crystal & space group & case & theory & remark & result & experimental value \\
\hline
AlSiSe & R-3m & - & r²SCAN+rVV10 & - & volume 23.4 Å³ per atom & - \\
Co4Pd & Immm & - & DFT-LDA & - & net moment 1.40 μB per atom & - \\
Sc4Zr2Al2ON & I4/mmm & with the lattice vectors of Sc4Zr2In2ON & PBEsol+SOC & - & density of states within about 0.2 eV of the Fermi level 0.672 states/eV per atom & - \\
Mn2GeSe4 & Cmmm & on the lattice of Mn2SnSe4 & TM & - & density of states within about 0.2 eV of the Fermi level 0.281 states/eV per atom; largest spin moment on one atom 4.208 μB & - \\
YNi2Ge & R-3m & - & DFT (PBEsol) & - & resistivity at 300 K 14.5 μΩ cm & - \\
CaPt2B2C & I4/mmm & on the lattice of SrPt2B2C & hybrid DFT (HSE06) & - & density of states within about 0.2 eV of the Fermi level 0.113 states/eV per atom & - \\
TaRuP & F-43m & - & LAK & - & energy of formation -0.59 eV per atom & - \\
rock-salt indium arsenide & Fm-3m & - & r²SCAN-L & - & calculated band gap 0.00 eV & InAs (phase not stated): band gap = 0.36 eV (typical value) \\
CoAlGe & P4/nmm & - & DFT (PBEsol) & - & lowest optical phonon at the zone centre (negative if imaginary) 140.3 cm⁻¹ & - \\
wurtzite BP & P63mc & -0.8% uniaxial strain along [11-20] & DFT (r2SCAN) & - & lattice constant a 3.184 Å; lattice constant c 5.291 Å; density 3.001 g/cm³; mean distance to the nearest neighbour 1.949 Å; shortest distance from B to its first shell of neighbours 1.949 Å; longest distance from B to its first shell of neighbours 1.978 Å & unstrained BP (cubic, F-43m): density = 2.9 g/cm³ (298 K) \\
orthorhombic silicon disulfide & - & -1.5% [100] uniaxial strain & DFT-LDA & doubtful: it relaxed to a cell whose proportions differ from the given one's by over 8%; without LO-TO splitting & top optical phonon 622 cm⁻¹ & unstrained SiS2 (bulk chain structure of edge-sharing tetrahedra, Ibam): highest zone-centre phonon = 630 cm⁻¹ (Raman) \\
thortveitite-type scandium pyrogermanate & - & (100) biaxial strain, ε = +1.5% & DFT (PBEsol) & - & lowest optical phonon at the zone centre (negative if imaginary) -68.23 cm⁻¹; mean electronic relative permittivity 3.886; long-wavelength refractive index (mean over directions) 1.971 & unstrained Sc2Ge2O7 (C2/m): refractive index = 1.847 \\
MgZn2Te3 & P31m & - & GW (G0W0 from r²SCAN) & - & calculated smallest direct gap 2.590 eV & - \\
HgSnS & P3m1 & - & DFT (r2SCAN) & doubtful: the gap is so narrow that the bands may be inverted & mean electron mass 0.24 electron masses & - \\
cubic magnesium peroxide & - & - & DFT (PBEsol) & - & energy of formation -1.82 eV per atom & formation enthalpy = -622 kJ/mol (298 K) \\
Cd3STe2 & C2 & - & MACE-MPA-0 (machine-learned potential) & - & energy of formation -0.40 eV per atom & - \\
La3AlC & Pm-3m & - & PET-OMat-S (machine-learned potential) & without LO-TO splitting & top optical phonon 129 cm⁻¹ & - \\
Cu2CdGeS3Se & Cm & - & hybrid DFT (HSE06) & - & lattice constant a 7.913 Å; lattice constant b 7.884 Å; lattice constant c 6.629 Å; density 4.844 g/cm³; mean distance to the nearest neighbour 2.316 Å; β of the conventional cell 126.1 ° & - \\
BaMgW2O8 & I-4m2 & - & hybrid DFT (HSE06) & - & calculated band gap 5.52 eV & - \\
Cs2PbSb2 & Ibam & - & DFT (r2SCAN) & - & volume 49.7 Å³ per atom & - \\
1T-vanadium diselenide & P-3m1 & (0001) biaxial strain, ε = -0.8% & DFT-LDA & doubtful & volume 18.4 Å³ per atom & - \\
Na2PH & I4mm & - & DFT-LDA & doubtful & mean electron mass 0.46 electron masses & - \\
Cd4ZnGa & P4/mmm & - & rev-vdW-DF2 & - & volume 20.6 Å³ per atom & - \\
K2CdSnS4 & C2 & - & DFT (r2SCAN) & - & static permittivity 8.7 & - \\